First-principles data

With DD-PBE0, we obtain for In2Al3As3Sb2 (space group Imm2) a theoretical band gap of 0.81 eV.

Experiment gives Mg0.5Zn0.5O (alloy, P63mc) a band gap of 4.5 eV (film). With r²SCAN, we obtain for ordered Mg0.5Zn0.5O (space group Pmn21) (+1.6% biaxial strain in the (001) plane, other dimensions held) a theoretical band gap of 2.23 eV.

With rSCAN, we obtain for KBaSeBr (space group P4/mmm) a theoretical band gap of 2.65 eV.

With HSE06, we obtain for ScNiAs (space group F-43m) (-1.5% biaxial strain in the (001) plane) a theoretical band gap of 0.67 eV.

Calculations on Mg3Hf4Zr2 (space group P-1) with HISS yield a theoretical band gap of 0.00 eV.

With PBEsol, we obtain for BaB2ZrO6 (space group R-3) a theoretical band gap of 4.36 eV.

In the lab, CaIn2O4 (Pnma) shows a band gap of 3.2 eV (powder, approximate, RuO2-loaded photocatalyst). With HSE06, we obtain for calcium indium oxide (CaIn2O4) (space group P21/m) a theoretical band gap of 3.52 eV.

With HSE06, we obtain for MgCdZnO3 (space group P3m1) (at 10 GPa) a theoretical band gap of 1.93 eV.

Experimentally, CuGaSeS (I-42d) has an optical gap of 1.92 eV (temperature not clearly stated, probably 77 K, absorption). With PBE0+SOC, we obtain for CuGaSeS (space group I212121) a theoretical band gap of 2.41 eV.

Experimentally, BAs (zincblende, F-43m) at ambient pressure has a band gap of 1.83 eV (single crystal, UV-Vis transmission). With AM05, we obtain for cubic boron monoarsenide (space group F-43m) (at 6 GPa) a theoretical band gap of 1.07 eV.

Measurements on unstrained GeBi4Te7 (P-3m1) find a band gap of 0.21 eV (powder, temperature dependence of resistivity in the intrinsic region). With HSE06, we obtain for GeBi4Te7 (space group P-3m1) (+4.5% shear strain between [1-100] and [0001]) a theoretical band gap of 0.91 eV.

Calculations on Zn2HfO4 (space group C2/m) with DD-RSH-CAM+SOC yield a theoretical band gap of 6.16 eV.

Calculations on MoNiAl2 (space group Fm-3m) (+3% biaxial strain in the (001) plane) with HSE06 yield a theoretical band gap of 0.00 eV.

Experimentally, BeTe (zincblende, F-43m) at ambient pressure has a band gap of 2.7 eV. Calculations on beryllium telluride (BeTe) (space group P42/mnm) (at 4 GPa) with RS-DDH yield a theoretical band gap of 2.55 eV.

Calculations on MgCd2ZnTe4 (space group R3m) with PBEsol yield a theoretical band gap of 0.88 eV.

With GW (G₀W₀@HSE06), we obtain for Cu2ZnSnS3Se (space group P1) (-1% uniaxial strain along [010]) a theoretical band gap of 1.02 eV.